Calculated properties

crystal  symmetry  system  functional  remark  result  measured
Cs4PtPd  R-3m  -  GGA-PBEsol  doubtful  hole effective mass (harmonic mean over directions) 3.282 mₑ  -
WN  Fm-3m  -  DFT-LDA  -  atomic volume 9.8 Å³/atom  WN (P-6m2): volume 10.23 Å³/atom (diffraction)
ZnSe  P3m1  on the lattice of ZnS  GLLB-SC  -  CBM effective mass 0.15 mₑ  unstrained ZnSe (F-43m): electron mass 0.16 m_e (298 K, density-of-states)
MgCd2ZnO4  Cm  at a pressure of 10 GPa  GGA-PBEsol  -  largest Zn–ligand distance in the first coordination shell 1.979 Å; ΔV/V0 -7.477 %  -
GeSe  -  two-dimensional (2D) nanosheet, in the GeS lattice  DFT-LDA  without LO-TO splitting  maximum zone-center phonon frequency (no LO-TO splitting) 220 cm^-1  -
Y3Sc2InN6  Pm  +3.6% shear strain between [100] and [010]  PET-MAD-S 1.6+D3(BJ) (machine-learned potential)  -  total energy per atom referenced to zero strain 6.467 meV per atom; stress in shear 4.440 GPa  -
GeSi5C6  P3m1  (0001) plane strained biaxially by -3%  GGA-PBE  without LO-TO splitting  maximum zone-center phonon frequency (no LO-TO splitting) 939 cm^-1  -
AgTaS3  Amm2  -  PW91  doubtful: it includes the strain energy of another functional's geometry  ΔEf -0.41 eV atom⁻¹  -